Calculated properties

## TaFe4Pd (space group F-43m)
OFR2 results
cell volume per atom: 12.4 Å³/atom

## Co2MnSn4 (space group No. 166)
HSE06 results
cell volume per atom: 16.6 Å³/atom

## BaCaSn (space group No. 62)
CAM-B3LYP+SOC results
cell volume per atom: 38.3 Å³/atom

## Co2GeLa2Si (space group No. 99)
MACE-MPA-0 (machine-learned potential) results
cell volume per atom: 20.3 Å³/atom

## SrZnO2 (strontium zincate) (space group No. 152)
r²SCAN+D3(BJ) results
cell volume per atom: 15.0 Å³/atom
lab value: SrZnO2 (Pnma): volume = 13.90 Å³/atom (diffraction)

## CuGaSe2 (copper gallium selenide) (space group No. 156)
rev-vdW-DF2 results
cell volume per atom: 23.0 Å³/atom
lab value: CuGaSe2 (I-42d): volume = 21.76 Å³/atom (293 K, diffraction)

## CdIn2Ti2Zr (space group No. 139)
r²SCAN+SOC results
cell volume per atom: 19.7 Å³/atom

## As6Ga5In (space group No. 115)
PET-MAD-S 1.6 (machine-learned potential) results
cell volume per atom: 23.7 Å³/atom

## CGe5Sn2 (space group No. 35)
PBEsol+D3 results
cell volume per atom: 22.1 Å³/atom

## MoPtRhTa (space group No. 47)
PBEsol results
cell volume per atom: 15.1 Å³/atom

## CaCdTe4Zn2 (space group No. 160)
r²SCAN-L results
cell volume per atom: 33.6 Å³/atom

## CsTlTiCl5Br (space group Imm2)
PBEsol results
cell volume per atom: 28.4 Å³/atom